crystal; space group; case; functional; mean atomic volume [Å3/atom]; experiment
titanium zirconium carbide (Ti2ZrC3); #139; -; GGA-PBEsol; 11.0; -
cadmium mercury selenide (Cd2HgSe3); #119; -; PET-OMAD-S (machine-learned potential); 28.4; -
galena (lead sulfide); #225; at 2 GPa; LDA; 24.1; PbS (Fm-3m) at ambient pressure: volume 25.86 Å³/atom (120 K, diffraction)
D022 TiAl3; I4/mmm; +2% uniaxial strain along [110]; GGA-PBEsol; 15.8; -
SrZnAsF; #129; -; GGA-PBE; 19.7; -
ordered Ge0.5Si0.5C; #160; +1% biaxial strain in the (0001) plane; PET-OMAD-S+D3(BJ) (machine-learned potential); 11.5; -
half-Heusler ScNiSb; -; +2.4% uniaxial strain along [001]; LDA; 18.0; -
HfWC2; P-3m1; -; r²SCAN; 11.8; -
berndtite (tin disulfide); #164; -1% biaxial strain in the (0001) plane; PBE+D3(BJ); 22.2; -
PbMgSeTe; R3m; -; GGA-PBEsol; 26.9; -
intermetallic IrAgCu2; #156; -; GGA-PBE; 14.2; -
zinc-blende CdTe; F-43m; -; GGA-PBEsol; 34.4; volume 34.01 Å³/atom (diffraction)
intermetallic TiMo; #65; -; GGA-PBE; 16.0; -
intermetallic RuCuAl4; #97; -; GGA-PBEsol; 15.0; -
AlGa2N2P; #119; -; SevenNet-0 (machine-learned potential); 14.2; -
indium aluminum phosphide (InAl2P3); #119; -; PET-OMAD-S (machine-learned potential); 22.0; -
rutile germanium dioxide; -; +1.5% biaxial strain in the (001) plane; PET-OMat-S+D3(BJ) (machine-learned potential); 9.8; unstrained GeO2 (P42/mnm): volume 9.20 Å³/atom (diffraction)
wurtzite aluminum nitride; -; -; MACE-MPA-0+D3(BJ) (machine-learned potential); 10.4; volume 10.43 Å³/atom (diffraction)
zinc-blende aluminum phosphide; #216; +1% biaxial strain in the (001) plane; RPBE; 21.6; -
CuAu-ordered Ga0.5Al0.5As; -; +0.8% uniaxial strain along [001]; AM05; 23.0; -
wurtzite GaN; P63mc; -2% uniaxial strain along [0001]; GGA-PBEsol; 11.2; unstrained GaN (P63mc): volume 11.52 Å³/atom (diffraction)
ordered Mg0.5Zn0.5O; #123; +2.4% biaxial strain in the (001) plane; PW91; 10.1; -
3R-LaCuO2; -; at 4 GPa; GGA-PBEsol; 17.1; LaCuO2 (R-3m) at ambient pressure: volume 18.10 Å³/atom (diffraction)
intermetallic LiAg2Al; #225; -; LDA; 14.7; volume 15.74 Å³/atom (diffraction)
6H-SiC; P63mc; +3% uniaxial strain along [0001]; Tersoff (force field); 10.3; unstrained SiC (6-layer polytype, P63mc): volume 10.36 Å³/atom (diffraction)
diamond-cubic Ge; Fd-3m; at 3 GPa; MS2; 22.0; Ge (Fd-3m) at ambient pressure: volume 22.64 Å³/atom (298 K, diffraction)
B1 barium telluride; -; -; LDA; 40.6; volume 42.62 Å³/atom (diffraction)
ZnTe; F-43m; +1.6% biaxial strain in the (001) plane; SevenNet-l3i5 (machine-learned potential); 29.9; unstrained ZnTe (F-43m): volume 28.22 Å³/atom (diffraction)
CsCl-type HfRu; -; -; GGA-PBE; 17.1; volume 16.77 Å³/atom (diffraction)
calcium magnesium nitride (CaMg2N2); #164; -; PBE+D3; 13.4; -
3R-CaGe2; R-3m; -; AM05; 23.7; -
ordered Ta0.5Nb0.5C; #164; -; PET-OMAD-S (machine-learned potential); 11.4; -